Calculated properties

When orthorhombic OsScSi [Pnma] is calculated with r2SCAN, the E_f is -0.83 eV per atom.
We ran HSEsol on Cd2OTe [I-42d] and found that its E_f is -0.70 eV per atom.
We ran r²SCAN+rVV10 on rhombohedral ordered GeTe0.5Se0.5 [R-3m] and found that its E_f is -0.08 eV per atom.
When vacancy-ordered double perovskite rubidium hexabromostannate(IV) [Fm-3m] is calculated with r2SCAN, the E_f is -1.40 eV per atom.
We ran HSE06 on Ca3Cu12RhSn16O48 [P1] and found that its E_f is -1.43 eV per atom.
We ran r2SCAN on cubic Hf2N4Ta [Fd-3m] and found that its E_f is -1.58 eV per atom.
When cubic strontium samarium oxide (SrSm2O4) [Fd-3m] is calculated with HSE06, the E_f is -3.31 eV per atom.
We ran r2SCAN on trigonal CdO6Sb2 [P-31m] and found that its E_f is -1.53 eV per atom.
We ran r2SCAN on orthorhombic GePdSr2 [Amm2] and found that its E_f is -0.67 eV per atom.
We ran r2SCAN on monoclinic BLa2Pt4 [C2/m] and found that its E_f is -0.94 eV per atom.
When Ba2La2Co4O11 [Pmmm] is calculated with r²SCAN+U, the E_f is -2.30 eV per atom.
When cubic PtSb31Sc32 [Im-3m] (spin-restricted) is calculated with r2SCAN, the E_f is -0.68 eV per atom.
When monoclinic NiOsSb6 [C2/m] is calculated with PBEsol, the E_f is -0.11 eV per atom.
We ran r2SCAN on B11 CuTi and found that its E_f is -0.14 eV per atom. As measured, it has a formation enthalpy of -19.2 kJ/mol (powder, high-temperature calorimetry).
When trigonal SbTe [P-3m1] is calculated with r²SCAN+D4, the E_f is -0.10 eV per atom.
We ran HSE06 on rhombohedral thallium bismuth disulfide (TlBiS2) [R-3m] and found that its E_f is -0.42 eV per atom.
When orthorhombic O13Re2S2 [Pba2] is calculated with r²SCAN+rVV10, the E_f is -1.47 eV per atom.
When rhombohedral Ga2O8V3 [R-3m] is calculated with r²SCAN+rVV10, the E_f is -2.44 eV per atom.
We ran r²SCAN+D4 on orthorhombic AsBiSe3 [Pnma] and found that its E_f is -0.25 eV per atom.
We ran r2SCAN on orthorhombic Ag4Au4Ba3 [Immm] and found that its E_f is -0.50 eV per atom.
We ran r²SCAN+rVV10 on trigonal Ca6Cl2HN3 [P-3m1] and found that its E_f is -1.59 eV per atom.
When orthorhombic AsGdTe [Pnma] is calculated with r²SCAN+rVV10, the E_f is -1.38 eV per atom.
When rhombohedral ordered Mg0.5Cd0.5O [R-3m] is calculated with r²SCANh, the E_f is -2.06 eV per atom.
We ran r2SCAN on Sr3Ge2B6O16 [P-1] and found that its E_f is -2.68 eV per atom.
When spinel MnO4Rh2 is calculated with HSE06, the E_f is -1.28 eV per atom.
We ran r2SCAN on C14 Mg2Y and found that its E_f is -0.11 eV per atom. As measured, it has a formation enthalpy of -36.01 kJ/mol (calorimetry).
When tetragonal Ca8O24SiTi7 [I4/m] is calculated with HSE06, the E_f is -3.21 eV per atom.
We ran r2SCAN on VIr3 [Pm-3m] and found that its E_f is -0.54 eV per atom.
We ran r²SCAN+U on La2MgMoO6 [P-1] and found that its E_f is -3.18 eV per atom.
When orthorhombic GaIr3O8 [Immm] is calculated with r2SCAN, the E_f is -1.16 eV per atom.
We ran r2SCAN on orthorhombic NScZr3 [Pmn21] and found that its E_f is -0.81 eV per atom.
When tetragonal Ag3KLa20S32 [I-4] is calculated with r²SCANh, the E_f is -2.35 eV per atom.